First-principles data

Q: What does HSE06+D3(BJ) give for As2Se3 (C2/m)?
A: The computed direct band gap is 1.035 eV.
Measurements on As2Se3 (phase not stated) find a smallest direct gap of 2.2 eV (single crystal, optical absorption and photoconduction).

Task: estimate the DFT-HSE06 result for SnGe9 (I-4m2, tetragonal) (remark: doubtful).
Answer: computed direct band gap 0.302 eV
Measurements on Ge0.9Sn0.1 (alloy, Fd-3m) find a smallest direct gap of 0.53 eV (film, 59 nm, 82 K, photovoltage spectroscopy).

Q: What does DFT-HSE06 give for In4P2AsSb (P-4m2, tetragonal)?
A: The computed direct band gap is 0.565 eV.

Q: What does DFT-HSE06 give for AlGa3P4 (P3m1, trigonal) (+1.8% [0001]/[1-100] shear strain)?
A: The computed direct band gap is 2.276 eV, the strain energy is 0.924 meV atom⁻¹ and the shear stress is 0.804 GPa.

Q: What does HISS+SOC give for CdSnSSe (P-6m2, hexagonal)?
A: The computed direct band gap is 0.674 eV and the hole effective mass (harmonic mean over directions) is 0.292 m₀.

Task: estimate the DD-r2SCANH result for AlGeO3 (P-31m) (at 5 GPa).
Answer: computed direct band gap 6.893 eV

Task: estimate the DFT (LDA) result for SrAl2P2 (P63/mmc) (on the lattice of SrAl2As2).
Answer: computed direct band gap 0.737 eV

Task: estimate the HSE03 result for LiCd2GaS4 (I-42m, tetragonal) (-3% (001) biaxial strain).
Answer: computed direct band gap 2.796 eV, strain energy 6.739 meV atom⁻¹ and average in-plane stress (tensile positive) -1.620 GPa

Task: estimate the r2SCAN+D3(BJ) result for Al4NPAs2 (P-42m).
Answer: computed direct band gap 0.380 eV

Task: estimate the HSE06+D3 result for α-CO (under 1.5 GPa pressure).
Answer: computed direct band gap 7.613 eV

Task: estimate the HSE06+D3 result for γ′-GaSe.
Answer: computed direct band gap 1.764 eV
When GaSe (ε, P-6m2) is measured, the smallest direct gap is 2.03 eV (single crystal, optical absorption).

Task: estimate the DD-r2SCANH result for InAlPAs (P3m1) (at 3 GPa).
Answer: computed direct band gap 2.422 eV

Task: estimate the TASK result for Al4N3P (Pm).
Answer: computed direct band gap 1.764 eV

Task: estimate the DFT-HSE06 result for CuAu-type CuInSe2 (+1.5% (001) biaxial strain).
Answer: computed direct band gap 0.576 eV
When unstrained CuInSe2 (I-42d) is measured, the band gap is 0.92 eV (powder, diffuse reflectance).

Task: estimate the DFT-HSE06 result for SnPAsO6 (P312) (on the lattice of SnVAsO6) (remark: doubtful).
Answer: computed direct band gap 1.708 eV

Task: estimate the SCAN result for Al3P2As (I-4m2, tetragonal) (under 1 GPa pressure).
Answer: computed direct band gap 2.192 eV

Q: What does HSEsol+SOC give for Cd4S3Te (Cm, monoclinic) (-0.5% uniaxial strain parallel to [100])?
A: The computed direct band gap is 1.146 eV, the strain energy is 0.098 meV atom⁻¹ and the uniaxial stress (+ tensile, − compressive) is -0.238 GPa.

Q: What does LAK give for GaB3Sb2As2 (Cm) (+2% uniaxial strain along [010], other dimensions held)?
A: The computed direct band gap is 0.415 eV.

Q: What does r2SCAN+rVV10 give for K2CdSnS4 (I-42m, tetragonal) ((110) plane strained biaxially by +1.5%, remaining dimensions unchanged)?
A: The computed direct band gap is 2.607 eV.

Q: What does DFT-PBEsol give for Cd2Zn3Se5 (Imm2, orthorhombic)?
A: The computed direct band gap is 0.808 eV.

Q: What does DFT-HSE06 give for Ag2GeS3 (Cc, monoclinic) (-1% (010) biaxial strain)?
A: The computed direct band gap is 1.632 eV, the strain energy is 1.139 meV atom⁻¹ and the average in-plane stress (tensile positive) is -0.804 GPa.
When unstrained Ag2GeS3 (Cmc21) is measured, the smallest direct gap is 2.13 eV (powder, UV-vis diffuse reflectance).

Q: What does DD-r2SCANH give for CdHgIn2F10 (P-1, triclinic)?
A: The computed direct band gap is 7.028 eV.

Q: What does DFT-HSE06 give for Y3Sc2GaN6 (P3m1, trigonal) (keeping the Y3Sc2InN6 lattice)?
A: The computed direct band gap is 2.001 eV.

Task: estimate the HLE17 result for MgZrIrIn (F-43m) (+3% biaxial strain in the (001) plane, other dimensions held).
Answer: computed direct band gap 0.890 eV

Task: estimate the HSE06+D3 result for SnI4 (P-43m).
Answer: computed direct band gap 2.516 eV
Experimentally, SnI4 (Pa-3) has an optical gap of 2.6 eV (film, UV-vis absorption).

Q: What does DFT-PBEsol give for In2AlPAs2 (P3m1)?
A: The computed direct band gap is 0.478 eV.

Task: estimate the M06-HF result for AgBS2 (I-42d, tetragonal) (-2% (001) biaxial strain).
Answer: computed direct band gap 7.919 eV

Q: What does PBE0 give for NaNCO (Cmcm, orthorhombic)?
A: The computed direct band gap is 7.084 eV.

Task: estimate the r2SCAN+rVV10 result for C3IN (P21/m) (at 6 GPa).
Answer: computed direct band gap 2.701 eV

Q: What does mBEEF give for K2Na2HgAs2 (R-3m, rhombohedral)?
A: The computed direct band gap is 1.266 eV.

Q: What does DFT-HSE06 give for Cs4Na2Li2TeSe3 (Fmm2, orthorhombic) (under 4.5 GPa pressure)?
A: The computed direct band gap is 3.169 eV.

Q: What does DFT-PBEsol give for SrCa4S5 (C2/m, monoclinic)?
A: The computed direct band gap is 2.765 eV.